Calculated properties

According to an estimate of Ce³⁺'s light (r²SCAN+U ΔSCF and a learned potential's force constants, scaled to measurement), Li₈Ca₅MgSi₄N₁₂ (P2/m) has an estimated energy of Ce³⁺'s 5d-4f emission of 1.35 eV.

According to an estimate of Ce³⁺'s light (r²SCAN+U ΔSCF and a learned potential's force constants, scaled to measurement), SrGeO₃ (P1̄) has an estimated energy of Ce³⁺'s 5d-4f emission of 3.21 eV.

At the an estimate of Ce³⁺'s light (r²SCAN+U ΔSCF and a learned potential's force constants, scaled to measurement) level, Sr₂Ca₃Si₂N₆ (C2/m) (remark: in a strongly distorted host) shows an estimated energy of Ce³⁺'s 5d-4f emission of 1.64 eV.

At the an estimate of Ce³⁺'s light (PBEsol ΔSCF and a learned potential's force constants, scaled to measurement) level, Lu3AlO6 (R-3) shows an estimated energy of Ce³⁺'s 5d-4f emission of 2.97 eV.

At the an estimate of Ce³⁺'s light (r²SCAN+U ΔSCF and a learned potential's force constants, scaled to measurement) level, Gd₈Lu₄Al₁₇Si₃O₄₅N₃ (P1) shows an estimated energy of Ce³⁺'s 5d-4f emission of 1.98 eV.